First-principles data

## GeSi3 (space group P3m1)
PBE results
theoretical minimum direct energy gap: 0.629 eV

## Fe$_2$TiO$_5$ (space group Cmc2$_1$), -3% axial strain in the [100] direction
PBE results
theoretical minimum direct energy gap: 0.645 eV
experimental value: unstrained Fe2TiO5 (alloy, Cmcm): smallest direct gap = 2.16 eV (diffuse reflectance)

## ordered Ge$_{0.5}$Si$_{0.5}$O$_2$ (space group Cmmm), P = 6 GPa
HSE06@PBE results
theoretical minimum direct energy gap: 4.963 eV

## ordered SnS$_{1.25}$Se$_{0.75}$, 2D sheet
PBEsol+D3 results
theoretical minimum direct energy gap: 1.032 eV

## K$_3$InCl$_6$ (space group Fm$\bar{3}$m)
PBEsol results
theoretical minimum direct energy gap: 3.644 eV

## Ag$_2$ZnSnS$_4$ (space group I$\bar{4}$2m), (100) biaxial strain, ε$_∥$ = +2.4%, ε$_⊥$ = 0
HSE06@PBE results
theoretical minimum direct energy gap: 1.137 eV

## HgZnSiTe$_4$ (space group I$\bar{4}$)
HSE06 results
theoretical minimum direct energy gap: 1.770 eV

## ordered Sc$_{0.8}$Al$_{0.2}$N (space group C2/m), +3% equibiaxial strain in (010)
LDA results
remark: doubtful: the gap is so narrow that the bands may be crossed or inverted
theoretical minimum direct energy gap: 0.987 eV

## SnBrI (space group P3m1)
HSE06@PBE results
theoretical minimum direct energy gap: 2.540 eV

## MgGeN$_2$ (space group P3m1)
GW (G0W0 from PBE) results
theoretical minimum direct energy gap: 0.701 eV
experimental value: MgGeN2 (Pna21): band gap = 4.28 eV (film, optical transmittance)

## HgTe (space group P3$_2$21)
HSE06@PBE results
theoretical minimum direct energy gap: 0.911 eV
experimental value: HgTe (zincblende, F-43m): band gap = 0.0 eV (298 K, zero-gap, direct)

## ordered W$_{0.5}$Mo$_{0.5}$S$_2$ (space group Pmma), P = 3 GPa
HSE06 results
theoretical minimum direct energy gap: 1.931 eV
experimental value: W0.5Mo0.5S2 (alloy, P63/mmc) at ambient pressure: smallest direct gap = 1.92 eV (80 K, reflectance)

## MgCdBr4, sheet
PBE results
theoretical minimum direct energy gap: 3.435 eV

## Sr$_3$MgO$_4$ (space group P4/mmm)
HSE03 results
theoretical minimum direct energy gap: 4.388 eV

## Mg$_2$ZnO$_3$ (space group P6$_3$mc)
HSE06@PBE results
theoretical minimum direct energy gap: 4.032 eV

## ZrO2 (space group P42/nmc), -0.5% uniaxial strain along [001]
HSE06@PBE results
theoretical minimum direct energy gap: 6.181 eV
experimental value: ZrO2 (tetragonal, P42/nmc): smallest direct gap = 5.87 eV (film, nanostructure, 5 nm layers in Al2O3 nanolaminate, Al2O3 absorption subtracted, optical transmission and reflection)

## ScInCd$_2$Al$_2$O$_8$ (space group Pm)
PBE results
theoretical minimum direct energy gap: 1.659 eV

## spinel Si$_3$N$_4$, P = 3 GPa
HSE06@PBE results
theoretical minimum direct energy gap: 4.806 eV
experimental value: Si3N4 (Fd-3m) at ambient pressure: band gap = 5.05 eV

## cubic K$_2$PtI$_6$
HSE06 results
theoretical minimum direct energy gap: 1.191 eV
experimental value: K2PtI6 (P4/mnc): optical gap = 1.36 eV (powder)

## calcium-ferrite-type CaCo$_2$O$_4$
PBE+rVV10L+U results
theoretical minimum direct energy gap: 1.683 eV

## elpasolite (K$_2$NaAlF$_6$), (111) biaxial strain, ε$_∥$ = +2%, ε$_⊥$ = 0
HSE03 results
theoretical minimum direct energy gap: 8.809 eV

## ordered SnPb$_3$Se$_{2.5}$Te$_{1.5}$ (space group Pm)
LDA results
theoretical minimum direct energy gap: 0.200 eV

## ordered Ga$_{0.5}$Al$_{0.5}$BN$_2$ (space group P$\bar{6}$m2), P = 4 GPa
PBE0@PBE results
theoretical minimum direct energy gap: 4.984 eV

## KNaI2 (space group R-3m)
PBE results
theoretical minimum direct energy gap: 3.841 eV

## ordered Sc$_{0.75}$In$_{0.25}$N (space group R$\bar{3}$m), P = 20 GPa
TPSS results
theoretical minimum direct energy gap: 1.629 eV

## HfGe$_2$SiO$_8$ (space group P2/m)
PBEsol results
theoretical minimum direct energy gap: 1.846 eV

## GaS (space group R$\bar{3}$m), [1$\bar{1}$00] axis strained by -3%, remaining dimensions unchanged
HSE06@PBE results
theoretical minimum direct energy gap: 2.591 eV
experimental value: GaS (3-layer polytype, R-3m): band gap = 2.55 eV (film, room-temperature photoluminescence)

## ordered W$_{0.5}$Mo$_{0.5}$O$_3$ (space group Cmcm), (001) biaxial strain, ε$_∥$ = -4.5%, ε$_⊥$ = 0
PBEsol results
theoretical minimum direct energy gap: 0.322 eV

## ScCu$_2$InO$_4$ (space group P$\bar{3}$m1), +2% equibiaxial strain in (0001)
PBEsol results
theoretical minimum direct energy gap: 0.985 eV

## tetragonal PbTiO3 (space group P4mm)
r2SCANh results
theoretical minimum direct energy gap: 3.381 eV

## ordered Ge$_{0.125}$Si$_{0.875}$C (space group P3m1)
PBE results
theoretical minimum direct energy gap: 3.349 eV

## Cd2Hg2Cl3I5 (space group Pmm2), +1% biaxial strain in the (001) plane
PBEsol+D3(BJ) results
theoretical minimum direct energy gap: 1.105 eV